Calculated properties

Calculations on MgIr2O6 in P42/mnm with r2SCAN yield a bulk modulus of 227 GPa.

Calculations on Rh₃Te₂ in Cmcm, orthorhombic with r2SCAN yield a bulk modulus of 162 GPa.

With PBEsol, we obtain for ZnRh₃Sr₂ in R3̄m, rhombohedral a bulk modulus of 104 GPa.

Calculations on W₇VTa₂₄ in Fmmm, orthorhombic with r2SCAN yield a bulk modulus of 219 GPa.

With r2SCAN+rVV10, we obtain for Ti₃Hf₂N₄ in P3̄m1, trigonal a bulk modulus of 247 GPa.

With r2SCAN, we obtain for Cd₈Au₅ in I4̄3m, cubic a bulk modulus of 95 GPa.

Calculations on CaRh3Ge2 in P6/mmm with r2SCAN yield a bulk modulus of 152 GPa.

With r2SCAN, we obtain for Sr3Nb2O7 in I4/mmm a bulk modulus of 158 GPa.

Calculations on Y₃SiS₂ in Immm, orthorhombic with r2SCAN yield a bulk modulus of 84 GPa.

With r2SCAN, we obtain for Pt₃CaAs in P4/nmm, tetragonal a bulk modulus of 142 GPa.

Calculations on Zr16SiAs15 in Im-3m with r2SCAN yield a bulk modulus of 125 GPa.

Calculations on CaIn2 in P63/mmc with r2SCAN yield a bulk modulus of 45 GPa.

With r2SCAN+rVV10, we obtain for La6As5Te in C2/m a bulk modulus of 70 GPa.

Calculations on Cu₂Gd in Imma, orthorhombic with r2SCAN yield a bulk modulus of 84 GPa.

With r2SCAN, we obtain for Al₃InAs₄ in P4̄3m, cubic a bulk modulus of 71 GPa.

Calculations on ZnNi₄Sc in F4̄3m, cubic with r2SCAN+rVV10 yield a bulk modulus of 174 GPa.

Calculations on selenospinel Rh₂CuSe₄ with r2SCAN+rVV10 yield a bulk modulus of 106 GPa.

Calculations on Li2GaBO4 in I-4 with r2SCAN yield a bulk modulus of 126 GPa.

Calculations on Sn₂CuCoHf₂ in I4̄2d, tetragonal with r2SCAN yield a bulk modulus of 132 GPa.

Calculations on BeCa₂N₂ in P2₁/c, monoclinic with r2SCAN yield a bulk modulus of 60 GPa.

With r2SCAN, we obtain for BiRh₃₆Ni₂₃La₁₂ in P6̄m2, hexagonal a bulk modulus of 172 GPa.

With r2SCAN+rVV10, we obtain for MgY₂Te₄ in R3̄m, rhombohedral a bulk modulus of 30 GPa.

Calculations on ZrGeTe4 in Cmc21 with r2SCAN+rVV10 yield a bulk modulus of 28 GPa.

Experimentally, Au2S (Pn-3m) has a bulk modulus of 18.6 GPa (cubic cuprite-type, powder, 300 K, diamond-anvil cell synchrotron XRD). With r2SCAN, we obtain for gold(I) sulfide in Pn3̄m, cubic a bulk modulus of 78 GPa.

Calculations on Ga₇Cu₅Sc in Imm2, orthorhombic with r2SCAN yield a bulk modulus of 112 GPa.

Calculations on CoRu3In in Cm with r2SCAN yield a bulk modulus of 185 GPa.

With r2SCAN+rVV10, we obtain for Ba4Al3Si5 in P-6m2 a bulk modulus of 53 GPa.

Calculations on Li₆Si in R3̄m, rhombohedral with r2SCAN yield a bulk modulus of 23 GPa.

Calculations on Hf₃TlN₂ in P6₃/mmc, hexagonal with r2SCAN yield a bulk modulus of 181 GPa.

Calculations on Ga₃Tb in P6₃/mmc, hexagonal with r2SCAN yield a bulk modulus of 79 GPa.

With r2SCAN, we obtain for ZrSnO3 in R-3 a bulk modulus of 30 GPa.

Calculations on alpha-barium hexafluorozirconate with r2SCAN+rVV10 yield a bulk modulus of 59 GPa.